r2SCAN meta-GGA predicts that ilmenite-type ZnMnO3 (remark: the magnetic order is undecided) has a net spin moment of 0.60 μB per atom.

r2SCAN meta-GGA gives a (102) slab of NbCuSi2 (P4/nmm, tetragonal) a surface energy of 2.12 J/m².

r2SCAN+rVV10 predicts that Y3ZrF (Pm-3m, cubic) has a calculated band gap of 0.00 eV.

r2SCAN+rVV10 gives the (010) surface of K2GeAs2 (Ibam) an ionization energy of 2.99 eV.

r2SCAN meta-GGA gives Hf4NiRh (F-43m) a B_0 of 152 GPa.

r2SCAN+rVV10 gives PbHgSe (Cmme) a formation energy of -0.39 eV atom⁻¹.

r2SCAN+rVV10 predicts that Sb3Te2 (P-3m1, trigonal) has a formation energy of -0.08 eV atom⁻¹.

Boltzmann equation in the hybrid HSE06 gives ilmenite-type ZnTiO3 (temperature: 300) an average lattice thermal conductivity at 300 K from the Boltzmann transport equation (HSE06) of 5.53 W/m-K, a smallest principal value of the HSE06 BTE lattice thermal conductivity tensor at 300 K of 4.62 W/m-K, a lattice thermal conductivity anisotropy ratio κ_max/κ_min at 300 K (BTE, HSE06) of 1.29, a mean relative phonon linewidth at 300 K (BTE, HSE06) of 3.48 % and a wave-like tunneling fraction of κ_L at 300 K from the Boltzmann transport equation with HSE06 of 10.88 %.

r2SCAN meta-GGA gives Fe7Ni (Im-3m, cubic) a plasma frequency anisotropy ω_p,mid/ω_p,max along the principal axes of 1, a solar absorptance of a flat surface of 37 %, a visible light transmission (VLT) at 10 nm film thickness of 24 %, a −ε′/ε″ (633 nm) of 0.19, a reflectivity at 633 nm of 57 % and a polarization-dependent reflectance difference (633 nm) of 0 points.

r2SCAN+U gives FeSbO4 (I4_1md, tetragonal) a modulus of rigidity (G) of 103 GPa and a modulus of elasticity in tension of 265 GPa.

r2SCAN meta-GGA predicts that a (0001) slab of Nb2Mn3Al (P6_3/mmc, hexagonal) has a surface energy of 2.24 J/m².

r2SCAN meta-GGA gives Cd3TeO6 (R-3) a phonon thermal conductivity κ_ph in the direction where it is highest, from the Boltzmann equation with r2SCAN at 300 K of 4.72 W/m-K.

HSE06 hybrid DFT predicts that YWN2 (Pnma, orthorhombic) has a calculated band gap of 0.00 eV.

strained cells' stresses (r2SCAN+rVV10) predicts that Ca5Bi6O8Cl12 (Immm, orthorhombic) has a longitudinal elastic modulus (AMSET input) of 78 GPa.

Boltzmann equation in r2SCAN gives MgZn2P2 (P-3m1, trigonal) a fraction of the phonon thermal conductivity carried by interband tunneling at 300 K (r2SCAN BTE) of 7.00 %, a max-to-min anisotropy ratio of the phonon thermal conductivity at 300 K from r²SCAN BTE calculations of 1.46, a smallest eigenvalue of the κ_L tensor at 300 K (r2SCAN-BTE) of 2.61 W/m-K, a mean fractional phonon linewidth at T = 300 K from r²SCAN Boltzmann transport calculations of 4.60 % and a lattice thermal conductivity (κ_xx + κ_yy + κ_zz)/3 at 300 K (r2SCAN, BTE) of 3.41 W/m-K.

When Ga2TeSe2 (I41md) is measured, the volume is 28.26 Å³/atom (diffraction). rev-vdW-DF2 gives Ga2TeSe2 (Cc, monoclinic) a volume of 27.1 A^3/atom.

r2SCAN meta-GGA predicts that La2MnPd9 (P4/mmm, tetragonal) has a volume of 17.4 A^3/atom.

r2SCAN meta-GGA gives Zr10Ga3Bi3 (P-62m) a formation energy of -0.53 eV atom⁻¹.

r2SCAN meta-GGA gives KNb4O6 (P4/mmm, tetragonal) a D_calc of 5.93 g/cm^3, an energy above the convex hull of competing phases of 0 meV/atom, a cohesive energy of 6.45 eV atom⁻¹ and an electronic DOS g(E_F) of 0.26 per eV per atom.

r2SCANh gives Sr6YAl(BO3)6 (R-3, rhombohedral) a total (electronic + ionic) dielectric constant of 10.0.

r2SCAN meta-GGA predicts that La2MgIrO6 (P21/c) has a modulus of rigidity (G) of 66 GPa and a modulus of elasticity in tension of 174 GPa.

r2SCAN meta-GGA gives a (010) slab of Zr2Co2Pb (Cmmm, orthorhombic) a surface energy of 1.23 J/m².

Measurements on FeVMoO7 (P-1) find a highest zone-centre phonon of 979 cm⁻¹ (powder, FT-Raman spectroscopy). r2SCAN+U+rVV10 gives FeVMoO7 (P-1, triclinic) (remark: without LO-TO splitting) a highest-frequency Γ mode without LO–TO splitting of 998 1/cm.

When BaCuScS3 (Cmcm) is measured, the optical gap is 2.06 eV (at an unstated temperature, by diffuse reflectance, on a powder). r2SCAN meta-GGA gives BaCuScS3 (Cmcm, orthorhombic) a calculated band gap of 1.07 eV.

r2SCAN meta-GGA predicts that ScNi2 (Fd-3m) has an intraband plasma energy at the r2SCAN level of 3.44 eV, a r2SCAN square-wire resistivity ρ (w = 8 nm, T = 300 K) of 41.1 μΩ·cm, a Ziman resistivity ρ_e-ph at T = 77 K (r²SCAN) of 3.95 μΩ·cm, a Drude mean free time of electrons at 300 K from the r2SCAN functional of 15.5 fs, a temperature coefficient of resistivity (TCR) due to electron-phonon scattering at 300 K of 0.367 % per K and a r2SCAN electrical resistivity anisotropy ratio (max/min) of 1.00.

Boltzmann equation in r2SCAN gives Hg2GeSiP4 (I-4, tetragonal) a fraction of the phonon thermal conductivity carried by interband tunneling at 300 K (r2SCAN BTE) of 2.23 %, a max-to-min anisotropy ratio of the phonon thermal conductivity at 300 K from r²SCAN BTE calculations of 1.16, a smallest eigenvalue of the κ_L tensor at 300 K (r2SCAN-BTE) of 2.37 W/m-K, a mean fractional phonon linewidth at T = 300 K from r²SCAN Boltzmann transport calculations of 1.22 % and a Tr(κ_L)/3 (r2SCAN, T = 300 K) of 2.62 W/m-K.

r2SCAN+rVV10 gives AgCuCdSiTe4 (I-4, tetragonal) a volume of 29.2 A^3/atom.

r2SCAN+U gives Li4Mn2Ti3V3O16 (P1, triclinic) a formation energy of -2.66 eV atom⁻¹.

r2SCAN+rVV10 gives a (100) slab of Ga3PSe3 (Pmn2_1, orthorhombic) a surface energy of 0.64 J/m².

Measurements on Sr2IrO4 (I41/acd) find an ordered moment of 0.3 μB (for Ir). Measurements on Sr2IrO4 (K2NiF4 type) find a saturation moment per atom of 0.02 μB (in a saturating field, weak ferromagnetism of canted antiferromagnet, isothermal magnetisation). r2SCAN meta-GGA gives Sr2IrO4 (I4/mmm, tetragonal) (remark: the magnetic order is undecided) a largest atom-resolved magnetic moment of 0.42 Bohr magnetons, a saturation magnetisation μ_0M_s of 0.11 T, a magnitude of the spin polarization at the Fermi level of 64 % and a magnetic energy difference ΔE = E_other − E_FM (lowest-energy other order) of 0.0 meV per magnetic atom.

phonons alone in r2SCAN, at 300 K predicts that RbY3S4 (R-3m) (spin-orbit: if heavy) has a r2SCAN electron-phonon resistivity at 300 K, SOC-corrected where applicable of 84.02 μΩ·cm and an electron MFP at 300 K (r²SCAN, incl. SOC correction if any) of 3.2 nm.

HSE06 hybrid DFT gives Sb2TeSe2 (C2/m, monoclinic) a calculated smallest valence-to-conduction band separation at the same k-point of 0.81 eV.